Calculated properties

r2SCAN meta-GGA run on LiMgBe3Al (space group R3m) finished: ρ(300 K) for 8 nm × 8 nm wire from r2SCAN = 27.9 μΩ·cm
HSE06 hybrid DFT run on WMoSe2S2 (space group P-6m2) finished: computed band gap = 0.88 eV [measured: WMoSe2S2 (alloy, P63/mmc): optical gap = 1.74 eV (nanostructure, UV-Vis absorbance)]
r2SCAN meta-GGA run on YbAl2Ge2 (ytterbium aluminum germanide) (space group P-3m1) finished: mass per unit volume = 5.94 g/cm3, decomposition energy ΔE_d (compound minus competing phases) = -97 meV atom⁻¹, cohesive energy (E_coh) = 3.89 eV per atom, N(E_F) = 0.35 per eV per atom
r2SCAN meta-GGA run on RbGaSn2O6 (rubidium gallium tin oxide) (space group C2/m) finished: net magnetization = 0.00 μB/atom
r2SCAN meta-GGA run on Mg2PbP2 (magnesium lead phosphide) (space group P-3m1) finished: mean atomic volume = 22.7 A^3/atom
r2SCAN meta-GGA run on Mg2ZnAs2 (magnesium zinc arsenide) (space group P3m1) finished: mean atomic volume = 20.0 A^3/atom
DFT (PBEsol) run on Fe-Al compound Fe3Al (space group Fm-3m) finished: phonon-limited resistivity along the most conductive direction at 300 K = 15.96 μΩ·cm, mean spin polarization of the phonon-limited electrical conductivity = 51 %, magnitude of the mean phonon-limited current spin polarization = 51 %, maximum spin polarization of the phonon-limited current over all directions = 51 %
r2SCAN+rVV10 run on PbSn2Br6 (lead tin bromide) (space group C2/m) finished: mass per unit volume = 5.37 g/cm3, decomposition energy ΔE_d (compound minus competing phases) = 13 meV atom⁻¹, cohesive energy (E_coh) = 3.00 eV per atom
r2SCAN+D3 run on Ba2PtCl2 (barium platinum chloride) (space group P-3m1) finished: computed band gap = 2.53 eV
r2SCAN meta-GGA run on LiSr3Pd2H9 (space group P4/mmm) finished: net magnetization = 0.00 μB/atom
HSE06 hybrid DFT run on RbLuO2 (rubidium lutetium oxide) (space group R-3m) finished: computed lowest direct bandgap = 5.27 eV
the Bethe-Salpeter equation (on r2SCAN's bands) run on Rb3H2(OH) (space group Cmc21) finished: E_b^BSE (lowest singlet exciton) = 1.199 eV, energy of the first bright exciton relative to the lowest singlet exciton = 65 meV, energy difference ΔE between the first non-dark singlet state and the lowest singlet state = 65 meV, total oscillator strength of the first bright excitonic transition = 2.05 per nm³, oscillator strength f of the lowest-energy bright exciton, maximized over light polarization = 6.2 per nm³, exciton singlet–triplet splitting = 430.5 meV
Boltzmann equation in r2SCAN run on LaLuS3 (lanthanum lutetium sulfide) (space group Pnma) finished: lattice thermal conductivity (κ_xx + κ_yy + κ_zz)/3 at 300 K (r2SCAN, BTE) = 1.91 W/m-K
r2SCAN meta-GGA run on NaAg2BiO4 (space group P2/c), temperature: 300 finished: four-phonon scattering rate of heat-carrying phonons normalized to their total rate at 300 K (Boltzmann equation, r2SCAN functional) = 18 %, MFP below which phonons contribute 50% of κ_lat at 300 K (r²SCAN, BTE) = 6.5 nm
r2SCAN+rVV10 run on ScHf3Si4 (scandium hafnium silicide) (space group Pm) finished: heat of formation = -0.87 eV per atom
r2SCAN meta-GGA run on SrIr2As2 (strontium iridium arsenide) (space group I4/mmm) finished: mean atomic volume = 20.2 A^3/atom